compound & symmetry & system & experiment & method & result \\
\hline
HgBeS2 & I-42d & - & - & r²SCAN+rVV10, harmonic & lowest optical phonon at Γ (negative if imaginary) by r2SCAN 45 cm⁻¹; highest phonon at Γ without the LO shift by r2SCAN 533 cm⁻¹; lowest phonon among the waves that double the cell (negative if imaginary) by r2SCAN 32 cm⁻¹; most imaginary phonon (negative, or 0 if there is none) by r2SCAN 0 cm⁻¹; top of the phonon spectrum by r2SCAN 577 cm⁻¹; mean phonon frequency by r2SCAN 269 cm⁻¹ \\
AsTe2 & C2/m & - & - & r²SCAN+rVV10, harmonic & lowest optical phonon at Γ (negative if imaginary) by r2SCAN -36 cm⁻¹; highest phonon at Γ without the LO shift by r2SCAN 178 cm⁻¹; lowest phonon among the waves that double the cell (negative if imaginary) by r2SCAN -10 cm⁻¹; most imaginary phonon (negative, or 0 if there is none) by r2SCAN -36 cm⁻¹; top of the phonon spectrum by r2SCAN 192 cm⁻¹ \\
BT4 & Pmmn & - & highest zone-centre phonon = 847 cm⁻¹ (polycrystal, 295 K, Raman) & r²SCAN, harmonic & lowest optical phonon at Γ (negative if imaginary) by r2SCAN 48 cm⁻¹; highest phonon at Γ without the LO shift by r2SCAN 882 cm⁻¹; lowest phonon among the waves that double the cell (negative if imaginary) by r2SCAN 33 cm⁻¹; most imaginary phonon (negative, or 0 if there is none) by r2SCAN 0 cm⁻¹; top of the phonon spectrum by r2SCAN 948 cm⁻¹; mean phonon frequency by r2SCAN 368 cm⁻¹ \\
Y5Ge3 & P63/mcm & - & - & r²SCAN, harmonic & lowest optical phonon at Γ (negative if imaginary) by r2SCAN 36 cm⁻¹; highest phonon at Γ without the LO shift by r2SCAN 211 cm⁻¹; lowest phonon among the waves that double the cell (negative if imaginary) by r2SCAN 43 cm⁻¹; most imaginary phonon (negative, or 0 if there is none) by r2SCAN 0 cm⁻¹; top of the phonon spectrum by r2SCAN 215 cm⁻¹; mean phonon frequency by r2SCAN 135 cm⁻¹ \\
germanium(IV) sulfide & Ibam & - & - & r²SCAN+rVV10, harmonic & lowest optical phonon at Γ (negative if imaginary) by r2SCAN 78 cm⁻¹; highest phonon at Γ without the LO shift by r2SCAN 455 cm⁻¹; lowest phonon among the waves that double the cell (negative if imaginary) by r2SCAN 17 cm⁻¹; most imaginary phonon (negative, or 0 if there is none) by r2SCAN 0 cm⁻¹; top of the phonon spectrum by r2SCAN 455 cm⁻¹; mean phonon frequency by r2SCAN 234 cm⁻¹ \\
TlCuZrTe3 & Cmcm & - & - & r²SCAN, harmonic & lowest optical phonon at Γ (negative if imaginary) by r2SCAN 15 cm⁻¹; highest phonon at Γ without the LO shift by r2SCAN 195 cm⁻¹; lowest phonon among the waves that double the cell (negative if imaginary) by r2SCAN -20 cm⁻¹; most imaginary phonon (negative, or 0 if there is none) by r2SCAN -20 cm⁻¹; top of the phonon spectrum by r2SCAN 206 cm⁻¹ \\
Ba2Ta2O7 & Cmcm & - & - & r²SCAN, harmonic & lowest optical phonon at Γ (negative if imaginary) by r2SCAN 20 cm⁻¹; highest phonon at Γ without the LO shift by r2SCAN 866 cm⁻¹; lowest phonon among the waves that double the cell (negative if imaginary) by r2SCAN 17 cm⁻¹; most imaginary phonon (negative, or 0 if there is none) by r2SCAN 0 cm⁻¹; top of the phonon spectrum by r2SCAN 873 cm⁻¹; mean phonon frequency by r2SCAN 319 cm⁻¹ \\
KLaNb2O7 & Amm2 & - & KLaNb2O7 (C222): highest zone-centre phonon = 930 cm⁻¹ (powder, Raman) & r²SCAN+rVV10, harmonic & lowest optical phonon at Γ (negative if imaginary) by r2SCAN 58 cm⁻¹; highest phonon at Γ without the LO shift by r2SCAN 943 cm⁻¹; lowest phonon among the waves that double the cell (negative if imaginary) by r2SCAN -122 cm⁻¹; most imaginary phonon (negative, or 0 if there is none) by r2SCAN -122 cm⁻¹; top of the phonon spectrum by r2SCAN 961 cm⁻¹ \\
Cs2Te2 & Pbam & - & - & r²SCAN, harmonic & lowest optical phonon at Γ (negative if imaginary) by r2SCAN 26 cm⁻¹; highest phonon at Γ without the LO shift by r2SCAN 173 cm⁻¹; lowest phonon among the waves that double the cell (negative if imaginary) by r2SCAN 18 cm⁻¹; most imaginary phonon (negative, or 0 if there is none) by r2SCAN 0 cm⁻¹; top of the phonon spectrum by r2SCAN 173 cm⁻¹; mean phonon frequency by r2SCAN 64 cm⁻¹ \\
Pt2Sn & I4/mmm & - & - & r²SCAN, harmonic & lowest optical phonon at Γ (negative if imaginary) by r2SCAN 100 cm⁻¹; highest phonon at Γ without the LO shift by r2SCAN 202 cm⁻¹; lowest phonon among the waves that double the cell (negative if imaginary) by r2SCAN 17 cm⁻¹; most imaginary phonon (negative, or 0 if there is none) by r2SCAN 0 cm⁻¹; top of the phonon spectrum by r2SCAN 221 cm⁻¹; mean phonon frequency by r2SCAN 121 cm⁻¹ \\
KSi2O3N & P6322 & - & - & r²SCAN, harmonic & lowest optical phonon at Γ (negative if imaginary) by r2SCAN 64 cm⁻¹; highest phonon at Γ without the LO shift by r2SCAN 1378 cm⁻¹; lowest phonon among the waves that double the cell (negative if imaginary) by r2SCAN 39 cm⁻¹; top of the phonon spectrum by r2SCAN 1387 cm⁻¹; mean phonon frequency by r2SCAN 494 cm⁻¹; ratio of the lowest phonon gap's upper edge to its lower (1 if there is no gap) by r2SCAN 1.21 \\
NaBa3Ti5Ta3O21 & Cmc21 & element: Ti & - & r²SCAN, harmonic & lowest optical phonon at Γ (negative if imaginary) by r2SCAN 31 cm⁻¹; highest phonon at Γ without the LO shift by r2SCAN 913 cm⁻¹; lowest phonon among the waves that double the cell (negative if imaginary) by r2SCAN 39 cm⁻¹; most imaginary phonon (negative, or 0 if there is none) by r2SCAN 0 cm⁻¹; top of the phonon spectrum by r2SCAN 913 cm⁻¹; mean phonon frequency by r2SCAN 345 cm⁻¹ \\
calcium pyroantimonate & Imma & - & - & r²SCAN+rVV10, harmonic & lowest optical phonon at Γ (negative if imaginary) by r2SCAN 86 cm⁻¹; highest phonon at Γ without the LO shift by r2SCAN 849 cm⁻¹; lowest phonon among the waves that double the cell (negative if imaginary) by r2SCAN 58 cm⁻¹; most imaginary phonon (negative, or 0 if there is none) by r2SCAN 0 cm⁻¹; top of the phonon spectrum by r2SCAN 864 cm⁻¹; mean phonon frequency by r2SCAN 370 cm⁻¹ \\
La2Au3In5 & Cmc21 & - & - & r²SCAN, harmonic & lowest optical phonon at Γ (negative if imaginary) by r2SCAN 32 cm⁻¹; highest phonon at Γ without the LO shift by r2SCAN 156 cm⁻¹; lowest phonon among the waves that double the cell (negative if imaginary) by r2SCAN 18 cm⁻¹; most imaginary phonon (negative, or 0 if there is none) by r2SCAN 0 cm⁻¹; top of the phonon spectrum by r2SCAN 166 cm⁻¹; mean phonon frequency by r2SCAN 94 cm⁻¹ \\
BaIrGa3 & Imma & - & - & r²SCAN, harmonic & lowest optical phonon at Γ (negative if imaginary) by r2SCAN -49 cm⁻¹; highest phonon at Γ without the LO shift by r2SCAN 294 cm⁻¹; lowest phonon among the waves that double the cell (negative if imaginary) by r2SCAN 6 cm⁻¹; most imaginary phonon (negative, or 0 if there is none) by r2SCAN -49 cm⁻¹; top of the phonon spectrum by r2SCAN 300 cm⁻¹ \\
Ag2HgSnTe4 & I-4 & - & - & r²SCAN+rVV10, harmonic & lowest optical phonon at Γ (negative if imaginary) by r2SCAN 18 cm⁻¹; highest phonon at Γ without the LO shift by r2SCAN 178 cm⁻¹; lowest phonon among the waves that double the cell (negative if imaginary) by r2SCAN 17 cm⁻¹; most imaginary phonon (negative, or 0 if there is none) by r2SCAN 0 cm⁻¹; top of the phonon spectrum by r2SCAN 185 cm⁻¹; mean phonon frequency by r2SCAN 96 cm⁻¹ \\